First-principles data

KTlSe$_2$ (space group I4/mcm, No. 140) by r²SCAN -> volume 29.6 Å³/atom
PtSbAs (space group P2$_1$/c, No. 14) by r²SCAN -> volume 21.2 Å³/atom
YLu3S4Te2 (space group C2) by GGA-PBEsol (remark: doubtful: it relaxed to a cell whose proportions differ from the given one's by over 8%) -> volume 27.7 Å³/atom
Cd2Zn3S2Se3 (space group R3m) by r2SCAN+D4 -> volume 23.5 Å³/atom
Ir$_2$ZnGa (space group P4/mmm, No. 123) by MACE-MPA-0 (machine-learned potential) -> volume 14.0 Å³/atom
PtTaNbTe6 (space group Cm) by rVV10 -> volume 28.4 Å³/atom
Ni$_2$Fe$_2$CoPd$_2$ (space group Pm, No. 6) by SevenNet-l3i5 (machine-learned potential) -> volume 12.4 Å³/atom
La$_3$ZnIn$_2$ (space group P4/mmm, No. 123) by WC -> volume 28.3 Å³/atom
Ta3V2Pd (space group Cmmm) by optPBE-vdW -> volume 16.2 Å³/atom
SrPbO2 (space group P4/mmm) by SevenNet-0 (machine-learned potential) -> volume 18.0 Å³/atom
Sr2Ca2SO3 (space group Imm2) by HSE06 -> volume 18.3 Å³/atom
BaZrPd$_2$Sb$_2$ (space group P$\bar{3}$m1, No. 164) by PET-OMat-S (machine-learned potential) -> volume 25.2 Å³/atom
CaCuIn2 (space group Cmcm) by r²SCAN -> volume 22.1 Å³/atom; vs measured: volume = 22.09 Å³/atom (diffraction)
Ba$_2$Sr$_2$CuAgSb$_2$ (space group P$\bar{4}$m2, No. 115) by GGA-PBEsol -> volume 31.8 Å³/atom
Cu$_2$SiTe$_3$ (space group Cc, No. 9) by MACE-MPA-0 (machine-learned potential) -> volume 26.8 Å³/atom
La$_3$YBi$_2$Sb$_2$ (space group Cmmm, No. 65) by r²SCAN -> volume 34.7 Å³/atom
ordered Sc$_{0.25}$Ga$_{0.25}$Al$_{0.5}$N (space group Pm, No. 6) by GGA-PBEsol -> volume 11.6 Å³/atom
Ge$_2$SbS$_3$ (space group P2$_1$/m, No. 11) by rVV10 -> volume 25.1 Å³/atom
CuGaGe$_3$ (space group P3$_1$21, No. 152) by GGA-PBEsol -> volume 17.2 Å³/atom
Y$_6$SiTe$_3$Se$_2$ (space group C2/m, No. 12) by r²SCAN -> volume 26.9 Å³/atom
ordered KInI$_{2.5}$Br$_{0.5}$ (space group P1, No. 1) by r2SCAN+D3(BJ) -> volume 42.0 Å³/atom
Ce4TeSe3Cl4 (space group I4mm) by SevenNet-l3i5 (machine-learned potential) -> volume 25.4 Å³/atom
Ag$_2$CoAlS$_4$ (space group C2, No. 5) by GGA-PBEsol -> volume 19.8 Å³/atom
Y$_5$FeTe$_4$ (space group I4/m, No. 87) by r²SCAN -> volume 28.6 Å³/atom
NbMo$_2$Se$_4$Te$_2$ (space group Cm, No. 8) by r2SCAN+D3(BJ) -> volume 22.7 Å³/atom
TaRh$_3$Co$_3$Al (space group Amm2, No. 38) by MACE-MPA-0 (machine-learned potential) -> volume 13.4 Å³/atom
BaPdCl$_4$ (space group Pbcn, No. 60) by GGA-PBEsol -> volume 26.3 Å³/atom; vs measured: volume = 27.02 Å³/atom (diffraction)
Pd3Ag (space group Pm-3m) by EAM (force field) -> volume 15.2 Å³/atom
Pd$_3$Cu$_2$ (space group P4/mmm, No. 123) by SevenNet-0 (machine-learned potential) -> volume 14.1 Å³/atom
Li$_6$NCl$_3$ (space group P$\bar{3}$m1, No. 164) by GGA-PBEsol -> volume 13.9 Å³/atom
ScIn3AlN5 (space group Imm2) by HSE06 -> volume 14.1 Å³/atom
FeRhCu2 (space group I-4m2) by MACE-MPA-0 (machine-learned potential) -> volume 12.7 Å³/atom